When ZrFe2Ge [Fm-3m] is calculated with HSE06, the formation energy is 0.06 eV/atom. When beta-indium monoselenide (-1% biaxial strain parallel to (0001)) is calculated with rev-vdW-DF2 (remark: without LO-TO splitting), the highest zone-center phonon frequency is 223 cm-1. As measured, unstrained InSe (P63/mmc) has a highest zone-centre phonon of 227 cm⁻¹ (micro-Raman at room temperature). When CuFeCl3Br [P1] is calculated with r²SCAN, the formation energy is -0.93 eV/atom. When Rh4As4Te3Se [R3] is calculated with LAK (remark: doubtful: it includes the strain energy of another functional's geometry), the formation energy is -0.46 eV/atom.